When BC8 Ge is calculated with GFN1-xTB (tight binding), the mean atomic volume is 22.6 A^3/atom. When Ge (Fd-3m) is measured, the volume is 22.64 Å³/atom (298 K, diffraction). When CuO [P42/mmc] (at 2 GPa) is calculated with CHGNet 0.3.0 (machine-learned potential), the mean atomic volume is 10.9 A^3/atom. As measured, CuO (C2/c) at ambient pressure has a volume of 10.13 Å³/atom (diffraction). When B₄NP₂As [Amm2, #38] (at 12 GPa) is calculated with PBEsol, the mean atomic volume is 10.0 A^3/atom. When NaCuS [P4/nmm, #129] (under biaxial strain of +2% in the (001) plane) is calculated with PET-MAD-S 1.6 (machine-learned potential), the mean atomic volume is 17.0 A^3/atom. We ran PBE+D3(BJ) on HfZrS2Se2 [P-3m1] (+1% biaxial strain in the (0001) plane) and found that its mean atomic volume is 23.3 A^3/atom. When Ta2CrV2N5 [P3m1] (+0.5% uniaxial strain along [0001]) is calculated with CHGNet 0.3.0 (machine-learned potential), the mean atomic volume is 9.6 A^3/atom. We ran r2SCAN on Au₃Cu₃Sn₅Bi [P3m1, #156] and found that its mean atomic volume is 21.3 A^3/atom. We ran r2SCAN on Ca2RuO4 [Cmce] (+2% biaxial strain in the (001) plane) and found that its mean atomic volume is 12.7 A^3/atom. Experiment gives unstrained Ca2RuO4 (Pbca) a volume of 12.69 Å³/atom (diffraction). When La₂Ag₄ZnGa [R-3m, #166] is calculated with PET-MAD-S 1.6 (machine-learned potential), the mean atomic volume is 21.7 A^3/atom. When CdO [Fm-3m, #225] is calculated with PBE+D3, the mean atomic volume is 13.5 A^3/atom. In the lab, it shows a volume of 12.95 Å³/atom (diffraction). We ran PBE+D3 on SrO [P6₃/mmc, #194] (wurtzite input cell) and found that its mean atomic volume is 20.5 A^3/atom. Measurements on SrO (Fm-3m) find a volume of 14.99 Å³/atom (diffraction). When hcp Mg is calculated with RPBE, the mean atomic volume is 23.6 A^3/atom. In experiments on Mg (P63/mmc), the volume is 23.79 Å³/atom (diffraction). When B2 ZrRu (at 8 GPa) is calculated with WC, the mean atomic volume is 16.3 A^3/atom. As measured, ZrRu (Pm-3m) at ambient pressure has a volume of 17.16 Å³/atom (diffraction). When ordered Sr₀.₅Ca₀.₅HfO₃ [P4/mmm, #123] is calculated with PBEsol, the mean atomic volume is 13.6 A^3/atom. We ran PET-MAD-S 1.6 (machine-learned potential) on LiAg₅Ge₂ [Pm, #6] and found that its mean atomic volume is 16.9 A^3/atom. When α-LiAlO₂ [R-3m, #166] is calculated with r2SCAN+D3(BJ), the mean atomic volume is 8.0 A^3/atom. Experiment gives LiAlO2 (P41212) a volume of 10.43 Å³/atom (345 K, diffraction). We ran PBEsol on L12 ScPd₃ and found that its mean atomic volume is 15.3 A^3/atom. In the lab, ScPd3 (Pm-3m) shows a volume of 15.79 Å³/atom (diffraction). When ordered Ba₀.₅Ca₀.₅TiO₃ [R3m, #160] is calculated with PBEsol, the mean atomic volume is 12.1 A^3/atom. We ran RPBE on ordered SrZr₀.₅Hf₀.₅O₃ [Amm2, #38] (at 2 GPa) and found that its mean atomic volume is 14.5 A^3/atom. We ran PET-OMAD-S+D3(BJ) (machine-learned potential) on Sc₆GaN₇ [R-3m, #166] and found that its mean atomic volume is 10.6 A^3/atom. We ran LDA on zinc-blende CdTe [F-43m] and found that its mean atomic volume is 33.2 A^3/atom. Experiment gives it a volume of 34.01 Å³/atom (diffraction). We ran PBE on Sc5Al2Sb7 [C2/m] and found that its mean atomic volume is 25.5 A^3/atom. When Zr₃GeO₈ [P2/m, #10] is calculated with PBE, the mean atomic volume is 12.3 A^3/atom. Experimentally, Zr3GeO8 (I-42m) has a volume of 10.91 Å³/atom (diffraction). We ran MACE-MPA-0 (machine-learned potential) on WO₃ [P4/nmm, #129] (under biaxial strain of -0.5% in the (100) plane) and found that its mean atomic volume is 14.4 A^3/atom. Experimentally, unstrained WO3 (P4/nmm) has a volume of 13.83 Å³/atom (diffraction).